Calculated properties

We ran MACE-MPA-0 (machine-learned potential) on trigonal CoCu₂ (P3̄m1) and found that its shear modulus (Hill average) is 66.21 GPa, its Young's modulus (Hill average) is 173.1 GPa, its elastic constant C11 is 270.6 GPa, its elastic constant C12 is 117.3 GPa, its elastic constant C13 is 75.55 GPa and its elastic constant C33 is 270.8 GPa.

When rhombohedral In₄AlP₅ (R3m) is calculated with PET-MAD-S 1.6 (machine-learned potential), the shear modulus (Hill average) is 32.53 GPa, the Young's modulus (Hill average) is 84.06 GPa, the Poisson's ratio (Hill average) is 0.292, the Vickers hardness (empirical estimate) is 4.913 GPa, the longitudinal speed of sound in a polycrystal is 5.062 km/s and the transverse speed of sound in a polycrystal is 2.744 km/s.

We ran PET-OMat-S+D3(BJ) (machine-learned potential) on Mg4Zn4Te5Se3 (Pm) and found that its shear modulus (Hill average) is 14.41 GPa, its Young's modulus (Hill average) is 39.10 GPa, its highest zone-centre vibration of the computed cell is 317.4 cm⁻¹ and its energy of mixing from MgZnSe2 and MgZnTe2 in the P3m1 structure is 30.47 meV/atom.

When tetragonal Ga₄PAs₂Sb (P4̄2m) is calculated with GFN1-xTB (tight binding), the shear modulus (Hill average) is 27.93 GPa, the Young's modulus (Hill average) is 72.47 GPa, the elastic constant C11 is 86.36 GPa, the elastic constant C12 is 45.67 GPa, the elastic constant C13 is 46.48 GPa and the elastic constant C33 is 86.76 GPa.

When monoclinic SnSi₅GeC₅ (Pm) is calculated with PET-MAD-S 1.6 (machine-learned potential), the shear modulus (Hill average) is 124.9 GPa, the Young's modulus (Hill average) is 300.4 GPa, the highest zone-centre vibration of the computed cell is 822.2 cm⁻¹, the energy of mixing from SnSi5Ge6 and SnSi5C6 in the Pm structure is 250.7 meV/atom, the Poisson's ratio (Hill average) is 0.203 and the Vickers hardness (empirical estimate) is 18.86 GPa.

We ran PBEsol+D3 on ZB GaAs and found that its shear modulus (Hill average) is 41.92 GPa, its Young's modulus (Hill average) is 105.8 GPa, its elastic constant C11 is 112.2 GPa, its elastic constant C12 is 55.26 GPa, its elastic constant C44 is 54.32 GPa and its Poisson's ratio (Hill average) is 0.262. As measured, GaAs (F-43m) has a shear modulus of 46.6 GPa, a Young's modulus of 117 GPa, a C11 of 118.8 GPa (single crystal, 300 K), a C12 of 53.2 GPa (zincblende, single crystal, pure), a C44 of 59.4 GPa (zinc blende) and a Poisson's ratio of 0.25.

When tetragonal CdHg₄S₅ (I4̄m2) is calculated with PBE (remark: doubtful), the shear modulus (Hill average) is 15.49 GPa, the Young's modulus (Hill average) is 42.20 GPa, the elastic constant C11 is 77.97 GPa, the elastic constant C12 is 29.94 GPa, the elastic constant C13 is 45.34 GPa and the elastic constant C33 is 61.49 GPa.

We ran MEAM (force field) on Li3Mg5 (Im-3m) and found that its shear modulus (Hill average) is 12.27 GPa, its Young's modulus (Hill average) is 30.46 GPa, its elastic constant C11 is 28.81 GPa, its elastic constant C12 is 15.02 GPa, its elastic constant C44 is 18.04 GPa and its highest zone-centre vibration of the computed cell is 288.4 cm⁻¹.

We ran PET-OMAD-S (machine-learned potential) on orthorhombic CuIn₄ (Ccce) and found that its shear modulus (Hill average) is 6.52 GPa, its Young's modulus (Hill average) is 18.76 GPa, its Poisson's ratio (Hill average) is 0.440, its longitudinal speed of sound in a polycrystal is 2.800 km/s, its transverse speed of sound in a polycrystal is 0.920 km/s and its elastic Debye temperature is 110.3 K.

We ran PBE on monoclinic TaNbP₂ (Pc) and found that its shear modulus (Hill average) is 119.0 GPa, its Young's modulus (Hill average) is 297.0 GPa, its highest zone-centre vibration of the computed cell is 401.2 cm⁻¹, its energy of mixing from NbP and TaP in the I41md structure is -1.458 meV/atom, its Poisson's ratio (Hill average) is 0.248 and its longitudinal speed of sound in a polycrystal is 6.372 km/s.

We ran Stillinger-Weber (force field) on monoclinic Zn₄Cd₄S₄Se₃Te (Pm) and found that its shear modulus (Hill average) is 35.19 GPa, its Young's modulus (Hill average) is 90.24 GPa, its highest zone-centre vibration of the computed cell is 422.3 cm⁻¹ and its energy of mixing from Cd8S4Se3Te and Zn8S4Se3Te in the Pm structure is 16.36 meV/atom.

We ran PET-MAD-S 1.6 (machine-learned potential) on trigonal Hf₂TiNb₃N₆ (P3m1) and found that its shear modulus (Hill average) is 186.7 GPa, its Young's modulus (Hill average) is 448.4 GPa, its elastic constant C11 is 513.0 GPa, its elastic constant C12 is 151.2 GPa, its elastic constant C13 is 83.01 GPa and its elastic constant C33 is 588.6 GPa.